First-principles data

When neutral antisite selenium on the tellurium sublattice (next to 3 Sb) in ScSbSe2Te (space group No. 160) (supercell size: 30 atoms) is calculated with PBE+D3(BJ), the avg. 1NN radial relaxation around the defect (+ outward, − inward) is -0.041 Å and the maximum displacement of a host atom from its unrelaxed position is 0.042 Å.
When a sheet of BiSb3Se4Te2 is calculated with PBEsol, the cell length a is 4.100 Å, the b lattice parameter is 7.112 Å and the thickness between the outermost atoms is 7.187 Å.
When ordered CsSnCl1.5Br1.5 (space group No. 38) is calculated with LDA, the calculated band gap Eg is 1.0 eV. Experiment gives CsSnCl1.5Br1.5 (alloy, Pm-3m) a band gap of 2.26 eV (diffuse reflectance).
We ran PET-OMAD-S (machine-learned potential) on GaIn5P3As3 (space group No. 8) and found that its GH is 28.47 GPa, its isotropic Young's modulus in the Voigt–Reuss–Hill (VRH) scheme is 73.74 GPa, its highest Gamma-point phonon wavenumber of the calculated cell is 328.1 cm⁻¹, its enthalpy of mixing ΔH_mix from the Cm end members In2PAs and Ga2PAs is 9.501 meV per atom, its VRH Poisson's ratio is 0.295 and its Vickers hardness HV from an empirical formula is 4.299 GPa.
We ran HSE06@PBE on ZrLi2TeO6 (space group No. 146) and found that its calculated widest gap in the density of states around EF is 4.828 eV and its calculated electronic gap between occupied and empty levels is 4.828 eV. In experiments on it, the band gap is 4.08 eV.
When CsKAg4Cl4IBr (space group Pm) is calculated with HSE03, the calculated widest gap in the density of states around EF is 3.187 eV and the calculated electronic gap between occupied and empty levels is 3.187 eV.
When Mg10Al3In (space group Cm) is calculated with PET-MAD-S 1.6 (machine-learned potential), the average volume per atom is 22 Å³/atom.
When carbon incorporated on the nitrogen sublattice in LaN3O6 (space group No. 160) (6.67% C doping) is calculated with PBEsol, the total spin moment per cell is 0.936 Bohr magnetons and the highest spin magnetic moment among all atomic sites is 0.053 Bohr magnetons.
When ordered In0.75Al0.25Se (space group No. 156) is calculated with rev-vdW-DF2, the directionally averaged hole effective mass (harmonic mean) is 0.186 m_0.
We ran PBE on the SnInAg (0 1 0) surface (space group No. 8) (8.5 Å thick layer) and found that its average distance from each atom to its closest neighbor is 2.891 Å, its slab thickness d between the centres of the outermost atoms is 6.429 Å and its separation of the closest pair of atoms is 2.794 Å.
We ran HSE06@PBE on the (11-20) surface of KLuS2 (space group R-3m) (4.0 Å film) and found that its valence band maximum below the vacuum level is 6.1 eV.
When ordered In0.75Ga0.25Te0.5Se0.5 (space group No. 156) is calculated with MACE-MPA-0+D3(BJ) (machine-learned potential), the ΔHf is -0.4 eV/atom.